First-principles data

* rhombohedral ordered Hf0.6Zr0.4N (R-3m, rhombohedral), (0001) biaxial strain, ε = -1.5%: SCAN theoretical band gap 0.00 eV
* tetragonal PbVO3, moments aligned ferromagnetically: PBEsol net spin moment 0.20 Bohr magnetons per atom
* monoclinic SnGe2SiO8 (P2, monoclinic): PBEsol atomic volume 9.7 Å3/atom
* FeOCl-type ZrNBr: PBE+D2 theoretical band gap 1.81 eV
* half-Heusler TiNiSn: PBEsol Poisson's ratio (Voigt–Reuss–Hill average) 0.273, polycrystalline longitudinal sound velocity 5.655 km s⁻¹, S-wave velocity of the polycrystalline material 3.160 km s⁻¹, Debye temperature from elastic wave velocities 408.5 K; vs experimental value: Poisson's ratio = 0.271 (half-Heusler, polycrystal, RUS), Debye temperature = 417 K (calorimetric, low-temperature specific heat)
* trigonal GaAlSeS (P3m1, trigonal): GW (G0W0 from PBE) theoretical band gap 2.06 eV
* tetragonal copper gallium sulfide CuGaS2 (P4/mmm, tetragonal): PET-OMat-S (machine-learned potential) incompressibility 86 GPa; vs experimental value: CuGaS2 (gallite, I-42d): bulk modulus = 96 GPa (isothermal, static compression)
* cubic lanthanum platinum titanium sulfide La2PtTiS6 (Fm-3m, cubic): HSEsol theoretical band gap 0.00 eV
* monoclinic HfTaGe2Si2 (C2, monoclinic): vdW-DF-cx atomic volume 16.1 Å3/atom
* rutile GeO2 (P42/mnm): rSCAN lowest ω_opt(Γ) (< 0 if imaginary) 160.8 cm-1
* Ba2FeTaO6 (P4/mmm): LDA length of lattice vector a 3.954 Å, c-axis lattice parameter 8.073 Å, density 7.994 g/cc, average nearest-neighbor distance ⟨d_NN⟩ 2.113 Å
* spinel CdCr2S4: r2SCAN length of lattice vector a 10.28 Å, density 4.209 g/cc, average nearest-neighbor distance ⟨d_NN⟩ 2.435 Å; vs experimental value: a = 10.243 Å (spinel), density = 4.26 g/cm³ (spinel, X-ray)
* cubic Ge3C5 (P-43m, cubic): PBEsol density 5.708 g/cc, average nearest-neighbor distance ⟨d_NN⟩ 1.766 Å, length of lattice vector a 4.324 Å, ⟨d⟩ from the C site to its 4 NNs 1.835 Å
* cubic ordered In0.75Ga0.25N (P-43m, cubic), (110) biaxial strain, ε = +2.4%: optB88-vdW theoretical band gap 0.00 eV
* Ge11Sn3 (Cm): PET-OMAD-S (machine-learned potential) formation energy from the elements 0.03 eV atom⁻¹
* monoclinic Co-Fe compound CoFe (C2/c, monoclinic): TPSS net spin moment 2.22 Bohr magnetons per atom; vs experimental value: CoFe (Pm-3m): saturation moment per atom = 2.42 μB (ordered alloy)
* In2B3P5 (Imm2): r2SCAN formation energy from the elements -0.10 eV atom⁻¹
* monoclinic ordered W0.75Mo0.25Si2 (C2/m, monoclinic), (010) biaxial strain, ε = +3%: PET-OMat-S (machine-learned potential) atomic volume 14.3 Å3/atom
* Ga2AsBi (P-4m2), at 1 GPa: PBEsol atomic volume 21.7 Å3/atom
* monoclinic Fe-Mn-Pt-Pd compound Fe9MnPtPd (Pm, monoclinic): PET-OMat-S (machine-learned potential) atomic volume 12.4 Å3/atom
* ZrPtSe2Te2, 2D slab: WC theoretical band gap 0.24 eV
* orthorhombic CdSO4 (Cmcm, orthorhombic): PBE theoretical band gap 3.14 eV
* monoclinic lithium silver fluoride LiAgF2 (Cm, monoclinic): AM05 (remark: doubtful) hole effective mass m_h* harmonically averaged over directions 3.495 m_e
* Ni: r2SCAN net spin moment 0.70 Bohr magnetons per atom; vs experimental value: saturation moment per atom = 0.6 μB (bulk)